First-principles data

| Formula | Symmetry | Case | expt. | Theory | Remark | Result |
|---|---|---|---|---|---|---|
| Sn2PtS4Se2 | C2/m | - | - | SG4 | - | directional harmonic mean hole mass ⟨1/m$_{h}$*⟩⁻¹ 0.455 m₀ |
| ordered Sn$_{0.0625}$Ge$_{0.75}$Si$_{0.1875}$ | Pm | - | - | r2SCAN | - | E$_{f}$ 0.0 eV/atom |
| ST12 carbon | - | - | C (Fd-3m): volume = 5.67 Å³/atom (293 K, diffraction) | SevenNet-0 (machine-learned potential) | - | mean atomic volume 6 A^3/atom |
| ScLaAl$_{2}$O$_{6}$ | P-3m1 | - | - | SevenNet-l3i5+D3(BJ) (machine-learned potential) | - | mean atomic volume 12 A^3/atom |
| Ti$_{8}$Ir$_{3}$Cu$_{5}$ | P4mm | - | - | LDA | doubtful: it includes the strain energy of another functional's geometry | E$_{f}$ -0.3 eV/atom |
| Ag5Se2Cl | C2/m | - | - | r2SCAN | - | directional harmonic mean hole mass ⟨1/m$_{h}$*⟩⁻¹ 0.756 m₀ |
| Cd$_{2}$Zn$_{3}$Ga$_{3}$ | R32 | - | - | HSE06 | - | mean atomic volume 19 A^3/atom |
| ZnAlAsSe | R3m | - | - | PBEsol | without LO-TO splitting | highest-frequency Γ mode without LO–TO splitting 363 cm^-1 |
| CdCN2 | R-3m | -0.8% biaxial strain in the (0001) plane | - | PBEsol | - | elastic strain energy 0.789 meV per atom; mean in-plane stress (negative in compression) -1.069 GPa |
| C$_{2}$F$_{6}$Se | P2$_{1}$/m | - | - | rev-vdW-DF2 | - | density 2.809 g cm⁻³; average nearest-neighbor distance ⟨d$_{NN}$⟩ 1.508 angstrom; a-axis length 5.760 angstrom; unit-cell parameter b 7.639 angstrom; lattice constant c 5.907 angstrom; lattice angle β of the conventional cell 99.18 ° |
| famatinite Cu3SbS4 | I-42m | +0.5% uniaxial strain along [001] | unstrained Cu3SbS4 (I-42m): a = 5.38 Å (X-ray powder photographs); unstrained Cu3SbS4 (famatinite, I-42m): density = 4.635 g/cm³ (300 K) | r2SCAN | - | a-axis length 5.360 angstrom; lattice constant c 10.80 angstrom; density 4.719 g cm⁻³; average nearest-neighbor distance ⟨d$_{NN}$⟩ 2.308 angstrom; distance from antimony to the closest atom in its first coordination shell 2.439 angstrom; distance from antimony to the furthest atom in its first coordination sphere 2.439 angstrom |
| Ti4AlN3 | P63/mmc | -2.4% biaxial strain in the (0001) plane | unstrained Ti4AlN3 (P63/mmc): volume = 11.33 Å³/atom (diffraction) | MACE-MPA-0 (machine-learned potential) | - | mean atomic volume 11 A^3/atom |
| Pb$_{3}$CdSe$_{4}$ | P4/mmm | uniaxially strained by -4.5% along [110] | - | MS2 | - | density of states within about 0.2 eV of the Fermi energy 0.028 states/eV per atom |
| TaNb3As4Se4 | C2 | - | - | PBEsol | - | density of states within about 0.4 eV of the Fermi energy 0.641 states/eV per atom |
| TiSnTe$_{4}$ | Cmc2$_{1}$ | - | - | BEEF-vdW | doubtful: it includes the strain energy of another functional's geometry | E$_{f}$ -0.4 eV/atom |
| MnAu$_{4}$Mg$_{3}$ | I4/mmm | - | - | PBEsol+DMFT | - | maximum long-time d-shell magnetic moment in the paramagnetic phase 3.691 μB; maximum instantaneous local moment of a d shell 3.784 μB |
| CoNi$_{3}$GeSi$_{3}$ | R3 | - | - | HSE06 | - | mean atomic volume 11 A^3/atom |
| Mg4CuO5 | I4/m | - | - | PBEsol | - | magnetization M 0.0 μ_B/atom |
| AuSi$_{4}$Sb$_{2}$ | C2/m | -2% (001) biaxial strain | - | PET-OMAD-S (machine-learned potential) | - | mean atomic volume 21 A^3/atom |
| KFeO$_{3}$ | Pm-3m | parallel spins | - | mBEEF | - | density of states within about 0.4 eV of the Fermi energy 0.388 states/eV per atom; near-E$_{F}$ spin polarization -57.28 %; max. atomic spin moment m$_{s}$ 2.946 μB |
| LaOs$_{2}$Ga$_{2}$C | P4/mmm | - | - | PET-OMAD-S (machine-learned potential) | - | E$_{f}$ -0.3 eV/atom |
| ZrTe | P-6m2 | +1.5% uniaxial strain along [1-100] | unstrained ZrTe (P-6m2): a = 3.763, c = 3.862 Å (diffraction) | r2SCAN | - | a-axis length 3.847 angstrom; lattice constant c 3.850 angstrom; density 7.436 g cm⁻³; average nearest-neighbor distance ⟨d$_{NN}$⟩ 2.928 angstrom; distance from tellurium to the closest atom in its first coordination shell 2.928 angstrom; distance from tellurium to the furthest atom in its first coordination sphere 2.937 angstrom |
| Ni$_{2}$Se | Cmcm | uniaxially strained by +1% along [001] | - | r2SCAN+rVV10 | - | distance from nickel to the furthest atom in its first coordination sphere 2.524 angstrom; mean lateral strain ε$_{lat}$ -0.309 % |
| HfSn$_{2}$S$_{2}$Se$_{4}$ | Cm | - | - | PET-OMat-S+D3(BJ) (machine-learned potential) | - | VRH shear modulus G 19.82 GPa; Hill Young's modulus E$_{H}$ 50.35 GPa; Hill-averaged Poisson ratio 0.271 |
| Cd4BeS5 | R3m | - | - | PET-MAD-S 1.6 (machine-learned potential) | - | VRH shear modulus G 14.50 GPa; Hill Young's modulus E$_{H}$ 40.36 GPa; elastic tensor component C$_{11}$ 75.21 GPa; elastic tensor component C$_{12}$ 53.76 GPa; elastic tensor component C$_{13}$ 46.67 GPa; elastic tensor component C$_{33}$ 125.5 GPa |
| C$_{4}$Cl$_{3}$CoO$_{4}$Ge | R3 | at a pressure of 0.5 GPa | - | optB88-vdW | - | calculated minimum direct band gap 2.798 eV |
| Ni$_{2}$AuCuSn$_{4}$ | P-3m1 | - | - | PET-OMat-S (machine-learned potential) | - | frequency of the lowest Γ-point optical mode (negative values denote imaginary frequencies) 63.16 cm^-1 |
| tetragonal rutile tin dioxide | - | - | density = 7 g/cm³ (cassiterite, synthetic), a = 4.738, c = 3.187 Å (cassiterite) | HSE06 | - | density 6.921 g cm⁻³; average nearest-neighbor distance ⟨d$_{NN}$⟩ 2.060 angstrom; a-axis length 4.759 angstrom; lattice constant c 3.193 angstrom; shortest distance between tin and a neighbouring atom 2.060 angstrom |
| La$_{3}$Pt$_{2}$Ge$_{2}$ | Immm | at the lattice parameters of La$_{3}$Ni$_{2}$Ge$_{2}$ | - | HSE03+SOC | - | density of states within about 0.2 eV of the Fermi energy 0.539 states/eV per atom |
| A15 V3Sn | Pm-3n | -3.6% uniaxial strain along [111], other dimensions held | - | r2SCAN | - | density of states within about 0.2 eV of the Fermi energy 1.337 states/eV per atom; elastic strain energy 12.81 meV per atom; axial stress under uniaxial loading (tensile positive) -7.762 GPa |
| tetragonal β-bismuth(III) oxide | - | uniaxially strained by -0.5% along [110] | - | HSE06 | - | mean lateral strain ε$_{lat}$ 0.081 % |
| wurtzite AlSb | P63mc | - | - | PBEsol | - | frequency of the lowest Γ-point optical mode (negative values denote imaginary frequencies) 44.18 cm^-1 |